GGA-PBEsol run on NiAs (Cmc21) finished: density of states within about 0.4 eV of the Fermi level = 0.590 states/eV per atom
rVV10 run on WMoSe4 (P-6m2, hexagonal) finished: bulk modulus = 51 GPa
GGA-PBE run on InGaAlP3 (Cm, monoclinic), uniaxially strained by -3% along [010] finished: lattice constant a = 13.29 Å, lattice constant b = 3.871 Å, lattice constant c = 5.735 Å, density = 3.799 g/cm³, mean distance to the nearest neighbour = 2.403 Å, shortest distance from P to its first shell of neighbours = 2.374 Å
SevenNet-l3i5 (machine-learned potential) run on ZnY6Ag (P-6m2) (remark: without LO-TO splitting) finished: highest zone-center phonon frequency = 150 cm⁻¹
PBE+D3(BJ) run on Al3B5N8 (Pm, monoclinic) finished: lattice constant a = 4.719 Å, lattice constant b = 2.669 Å, lattice constant c = 12.34 Å, density = 2.640 g/cm³, mean distance to the nearest neighbour = 1.528 Å, β of the conventional cell = 90.68 °
GGA-PBE run on Al4GeSiS10 (Pmn21, orthorhombic) finished: hole mass (harmonic mean over directions) = 1.890 m_e
AM05 run on MgSiPAs (R3m), +3% biaxial strain in the (0001) plane, other dimensions held finished: density of states within about 0.2 eV of the Fermi level = 0.337 states/eV per atom, mean Fermi velocity = 2.948 10⁵ m/s
GGA-PBE run on niobium monoarsenide (I41md, tetragonal), biaxially strained by +1.5% in the (100) plane finished: volume = 18.0 Å³ per atom [experimental value: unstrained NbAs (I41md): volume 17.39 Å³/atom (diffraction)]
PET-MAD-S 1.6 (machine-learned potential) run on TaAsO5 (Pnma, orthorhombic), +1.2% shear, axes [100] and [001] finished: energy relative to the unstrained cell = 0.144 meV/atom, shear stress = 0.310 GPa
LAK run on wurtzite SiGe (P63mc) (remark: doubtful: it includes the strain energy of another functional's geometry) finished: formation energy = 0.07 eV per atom
rev-vdW-DF2 run on manganous chloride (C2/m, monoclinic) finished: largest spin moment on one atom = 4.400 μB
SevenNet-l3i5 (machine-learned potential) run on PbCdSb4O12 (P-31m) finished: formation energy = -1.41 eV per atom
LDA (VWN) run on Ta3VC4 (C2/m), C2/m order finished: calculated band gap = 0.00 eV
HSE run on ScAlSi2O7 (C2), +0.75% biaxial strain in the (100) plane finished: calculated band gap = 6.53 eV
GGA-PBE run on SnSiC2 (P-4m2, tetragonal) finished: formation energy = 0.35 eV per atom
HSE06@PBE run on CaCO3 (Pnma), -1.6% biaxial strain in the (001) plane finished: calculated smallest direct gap = 6.946 eV
PET-MAD-S 1.6+D3(BJ) (machine-learned potential) run on HfSnTe2Se2 (C2, monoclinic) finished: bulk modulus = 15 GPa
GGA-PBE run on MoReTe4, two-dimensional crystal finished: formation energy = -0.06 eV per atom
r²SCAN run on rhombohedral elemental antimony (R-3m, rhombohedral) finished: volume = 31.5 Å³ per atom [experimental value: volume 30.21 Å³/atom (299 K, diffraction)]
GGA-PBEsol run on bismuth scandium oxide (R3c, rhombohedral), under 5 GPa finished: lattice constant a = 5.664 Å, lattice constant c = 13.95 Å, density = 7.761 g/cm³, mean distance to the nearest neighbour = 2.093 Å, shortest distance from Bi to another atom = 2.324 Å
WC run on CoFe (Pm-3m, cubic), uniaxially strained by +1% along [111] finished: density of states within about 0.2 eV of the Fermi level = 0.747 states/eV per atom, spin polarisation near the Fermi level = -62.83 %, largest spin moment on one atom = 2.720 μB [experimental value: unstrained CoFe (Pm-3m): ordered moment 2.9 μB (for Fe, ordered alloy, neutron diffraction and magnetometer)]
GGA-PBEsol run on VTi3Si4 (Pmmm) finished: calculated band gap = 0.00 eV
LDA run on tin(IV) oxide (P42/nmc, tetragonal) finished: calculated band gap = 1.11 eV [experimental value: SnO2 (P42/mnm): band gap 3.5 eV (approximate)]
RPBE run on Ti4AgCu3 (Amm2, orthorhombic) finished: calculated band gap = 0.00 eV
r²SCAN run on Ge2Si (I4/mmm) finished: volume = 19.0 Å³ per atom
HSE run on NaMgAs (P4/nmm, tetragonal), uniaxially strained by -1.5% along [100] finished: calculated band gap = 1.76 eV
GGA-PBEsol run on ZrHfH2 (Pmm2, orthorhombic) finished: calculated band gap = 0.00 eV
GGA-PBEsol run on K4HBr3 (P4/mmm) finished: lattice constant a = 4.562 Å, lattice constant c = 12.74 Å, density = 2.488 g/cm³, mean distance to the nearest neighbour = 3.099 Å
HSEsol run on Na2O (Pnma) finished: calculated band gap = 3.14 eV
RPBE run on hcp elemental cadmium finished: volume = 24.3 Å³ per atom [experimental value: volume 21.59 Å³/atom (diffraction)]
GGA-PBE run on YScNb2O8 (P1), -0.5% uniaxial strain along [010] finished: calculated band gap = 2.81 eV
PBE+D3(BJ) run on Mo2S3Te (Imm2, orthorhombic) finished: calculated band gap = 0.30 eV